Calculated properties

* PbHgZnTe3 (P3m1): PET-OMAD-S (machine-learned potential) (remark: without LO-TO splitting) highest phonon wavenumber at q = 0 (without LO–TO splitting) 167 cm^-1
* orthorhombic Cr1 Se4 Ta1 (Cmmm): GGA-PBE magnetic moment per atom 0.5 μ_B/atom
* hexagonal La2O3 (P-3m1), at 6 GPa: vdW-DF-C09 atomic volume 15 Å^3/atom; vs experiment: La2O3 (Ia-3) at ambient pressure: volume 18.62 Å³/atom (diffraction)
* tetragonal Ge2 Si1 (I4̄m2), +1% biaxial strain in the (110) plane: GGA-PBEsol (remark: without LO-TO splitting) highest phonon wavenumber at q = 0 (without LO–TO splitting) 396 cm^-1
* tetragonal Nb6 Pd1 Pt1 (P4/mmm): GGA-PBEsol near-Fermi-level density of states (DOS, window half-width ≈ 0.2 eV) 1.038 states/eV per atom
* Sb3AlN3As (P3m1): GGA-PBE (remark: doubtful) near-Fermi-level density of states (DOS, window half-width ≈ 0.2 eV) 0.281 states/eV per atom
* Hg3ZnSe2TeS (Pm), -1% biaxial strain in the (001) plane: GGA-PBE calculated bandgap 0.0 eV
* alpha-quartz SiO2 (P3221): r²SCAN calculated direct band gap 6.887 eV; vs experiment: SiO2 (P42/mnm): optical gap 8.75 eV (single crystal, 290 K, optical absorption threshold)
* α-Ti (P6₃/mmc), +0.8% biaxial strain in the (0001) plane: WC near-Fermi-level density of states (DOS, window half-width ≈ 0.2 eV) 1.067 states/eV per atom, average v_F 2.747 10⁵ m/s
* In5P4As (Imm2), +3% uniaxial strain along [010], other dimensions held: GGA-PBE calculated bandgap 0.0 eV
* wurtzite SiC, +0.75% biaxial strain in the (0001) plane: non-SCC DFTB (tight binding) atomic volume 11 Å^3/atom; vs experiment: unstrained SiC (P63mc): volume 10.34 Å³/atom (diffraction)
* In2PAs (P3m1): PBE0@PBE calculated direct band gap 1.379 eV
* Bi1 Sb1 Se1 Te2, 2D sheet: GGA-PBEsol ionisation energy 5.1 eV
* rhombohedral Cr1 Fe1 La1 O4 (R3m): GGA-PBE (remark: doubtful) near-Fermi-level density of states (DOS, window half-width ≈ 0.2 eV) 0.528 states/eV per atom
* rhombohedral ordered In₀.₄Al₀.₆As (R3m): GFN1-xTB (tight binding) atomic volume 24 Å^3/atom
* monoclinic ordered Sn₀.₂₅Si₀.₇₅O₂ (C2/m), Cm order: r²SCAN formation enthalpy -2.5 eV atom⁻¹
* EuAgBi (P63/mmc), +3% biaxial strain in the (0001) plane, other dimensions held: GGA-PBEsol (remark: doubtful) near-Fermi-level density of states (DOS, window half-width ≈ 0.2 eV) 0.816 states/eV per atom, spin polarisation near the Fermi level 84.75 %
* monoclinic In2 N4 Sc1 Y1 (Cm): GGA-PBEsol effective mass of electrons 0.16 m0
* KTl2Mn2F7 (I4/mmm): PBE+U maximum local spin moment 4.650 μB
* Al2S3 (R-3), on the lattice of Cr2S3: LDA calculated bandgap 1.7 eV; vs experiment: unstrained Al2S3 (wurtzite): band gap 4.1 eV (298 K)
* monoclinic Mg1 O3 Sn1 (C2/m): MACE-MPA-0 (machine-learned potential) formation enthalpy -2.2 eV atom⁻¹
* trigonal ordered AlSe₀.₇₅S₀.₂₅ (P3m1), -3% biaxial strain in the (0001) plane: PBE+D3(BJ) lowest ω_opt(Γ) (< 0 if imaginary) 21.93 cm^-1, direction-averaged optical dielectric constant 6.891
* NbMoTe4 (Cm): r²SCAN+rVV10 atomic volume 26 Å^3/atom
* tetragonal Ba2 O6 Ru1 Ta1 (P4/mmm): GGA-PBE (remark: doubtful: it includes the strain energy of another functional's geometry) formation enthalpy -2.4 eV atom⁻¹